{"compound": "InSb2S4Cl", "space_group": "C2/m, monoclinic", "method": "r2SCAN, of the electrons alone, at long wavelengths", "optical anisotropy Δn": 0.750, "RI": 2.924}
{"compound": "Be6Ni2Si", "space_group": "I41/amd, tetragonal", "method": "r2SCAN", "ΔH_f [eV per atom]": -0.26}
{"compound": "sodium cyanamide", "space_group": "Pa-3, cubic", "method": "r2SCAN", "computed E_g^dir [eV]": 3.72}
{"compound": "VGa2Cu3O6", "space_group": "Cmcm, orthorhombic", "method": "r2SCAN+U", "ΔH_f [eV per atom]": -1.67}
{"compound": "Al6Tl4K4Si6O24ClF", "space_group": "P23, cubic", "method": "r2SCAN", "ΔH_f [eV per atom]": -2.77}
{"compound": "Be3TeS2", "space_group": "Cmc21, orthorhombic", "method": "DD-RSH-CAM with spin-orbit coupling", "computed excess of the smallest direct bandgap over the fundamental bandgap at the DD-RSH-CAM level [eV]": 0.00}
{"compound": "paramontroseite vanadium dioxide", "system": "temperature: 300", "experiment": "VO2 (P21/c): thermal conductivity = 3.5 W/(m K) (polycrystal, 99% dense, 295 K, laser flash)", "method": "r2SCAN+U", "remark": "without scattering by spins", "lattice thermal conductivity along the most conductive direction at 300 K (BTE, r2SCAN+U) [W/m·K]": 17.48, "average κ_L at 300 K without isotope scattering (r2SCAN+U, phonon BTE) [W/m·K]": 12.15, "κ_L along a at 300 K (BTE, r2SCAN+U) [W/m·K]": 7.86, "r2SCAN+U phonon thermal conductivity in the b direction at 300 K from the Boltzmann transport equation [W/m·K]": 11.08, "phonon thermal conductivity in the c direction at 300 K from the BTE with r2SCAN+U force constants [W/m·K]": 17.48}
{"compound": "Mn3Li5As4", "space_group": "P-43m, cubic", "system": "double counting: fixed, bands: r2scan, kelvin: 600, wavelength: 5000", "method": "r2SCAN+DMFT at 600 K with no U on the anions and a fixed double counting, paramagnetic, from the conductivity under 0.5 eV", "ħω_p (DMFT, σ(ω) integrated from 0 to 0.5 eV) [eV]": 1.92}
{"compound": "CsSiBS4", "space_group": "I-4, tetragonal", "method": "HSE06", "computed E_g^dir [eV]": 4.59}
{"compound": "β-cristobalite-type germanium oxide", "space_group": "I-42d, tetragonal", "system": "(3 1 0) surface", "method": "r2SCAN", "E_surf [J/m²]": 0.99}
{"compound": "Sc3Tb2S7", "space_group": "C2/m, monoclinic", "method": "r2SCAN", "remark": "4f moments left out", "magnetic moment [Bohr magnetons per atom]": 0.00}
{"compound": "Ta2Sn2O9", "space_group": "P2/m, monoclinic", "method": "r2SCAN", "G [GPa]": 55, "Young's modulus E [GPa]": 150}
{"compound": "AlTlGeSiO6", "space_group": "I41/a, tetragonal", "system": "(1 1 0) surface", "method": "r2SCAN", "E_surf [J/m²]": 1.19}
{"compound": "Sn4AlInNa2", "space_group": "Cc, monoclinic", "method": "r2SCAN+rVV10", "ΔH_f [eV per atom]": -0.18}
{"compound": "Nb2TaTi4C2N5", "space_group": "R-3m, rhombohedral", "method": "r2SCAN", "D_calc [g/cm³]": 7.60, "E_hull (compound itself excluded from the hull) [meV per atom]": 52, "energy of cohesion [eV per atom]": 7.07, "Fermi-level density of states [per eV per atom]": 0.39}
{"compound": "manganese tetrafluoride", "space_group": "I41md, tetragonal", "system": "temperature: 300", "method": "r2SCAN+U", "remark": "without scattering by spins", "lattice thermal conductivity along the most conductive direction at 300 K (BTE, r2SCAN+U) [W/m·K]": 9.04, "average κ_L at 300 K without isotope scattering (r2SCAN+U, phonon BTE) [W/m·K]": 7.91, "κ_L along a at 300 K (BTE, r2SCAN+U) [W/m·K]": 9.04, "r2SCAN+U phonon thermal conductivity in the b direction at 300 K from the Boltzmann transport equation [W/m·K]": 9.04, "phonon thermal conductivity in the c direction at 300 K from the BTE with r2SCAN+U force constants [W/m·K]": 5.67}
{"compound": "Ru2ThP2", "space_group": "Pnma, orthorhombic", "system": "temperature: 300", "method": "Boltzmann equation in PET-OMat, on a structure that the potential relaxed and DFT didn't", "κ_C/(κ_P + κ_C) at 300 K (phonon BTE, ML potential) [%]": 1.44, "relative contribution of four-phonon processes to the scattering of heat-carrying modes at 300 K, from the Boltzmann transport equation with a machine-learned potential [%]": 2.5, "Λ_50 at 300 K (phonon BTE, MLIP) [nm]": 87.8, "κ_lat (a axis, 300 K, MLIP-BTE) [W/m·K]": 8.57, "lattice thermal conductivity along the b axis at 300 K from the Boltzmann transport equation with a machine-learning potential [W/m·K]": 10.39, "lattice thermal conductivity along [001] at 300 K obtained by solving the BTE with MLIP force constants [W/m·K]": 7.18}
{"compound": "Tl2SeO3", "space_group": "P-3m1", "method": "DD-RSH-CAM with spin-orbit coupling", "computed energy gap [eV]": 3.74}
{"compound": "Ti4B4CO", "space_group": "R3m, rhombohedral", "method": "phonons alone in r2SCAN, at 300 K", "r2SCAN electron mean free path at 300 K [nm]": 11.4}
{"compound": "MgNiGe", "space_group": "P4/nmm", "method": "PBEsol", "magnetic moment [Bohr magnetons per atom]": 0.00}
{"compound": "Sn2PtCaO6", "space_group": "Cmmm, orthorhombic", "system": "temperature: 300", "method": "r2SCAN", "remark": "without scattering by electrons", "κ_L along the highest-κ direction at 300 K (r2SCAN, BTE) [W/m·K]": 20.50, "isotropic average of the lattice thermal conductivity tensor at 300 K without isotopic disorder (phonon Boltzmann equation, r2SCAN meta-GGA) [W/m·K]": 19.23, "κ_L along a at 300 K (BTE, r2SCAN) [W/m·K]": 20.50, "lattice contribution to the thermal conductivity along b at 300 K (Boltzmann transport, r2SCAN meta-GGA) [W/m·K]": 15.94, "phonon thermal conductivity along the c axis at 300 K from r2SCAN Boltzmann transport calculations [W/m·K]": 20.33}
{"compound": "Ir2As", "space_group": "Fm-3m, cubic", "method": "r2SCAN", "D_calc [g/cm³]": 16.21, "E_hull (compound itself excluded from the hull) [meV per atom]": 227, "Fermi-level density of states [per eV per atom]": 0.28}
{"compound": "ordered Ta0.75Nb0.25C", "space_group": "Pm-3m, cubic", "system": "spin-orbit: if heavy", "method": "the Boltzmann equation for a metal (r2SCAN, scaled by Ziman's formula, with PBEsol's spin-orbit correction)", "Ziman resistivity ρ_e-ph at T = 77 K (r²SCAN plus SOC correction, if any) [μΩ cm]": 3.28}
{"compound": "Cd2CaSb2", "space_group": "P-3m1, trigonal", "method": "r2SCAN+rVV10", "ΔH_f [eV per atom]": -0.58}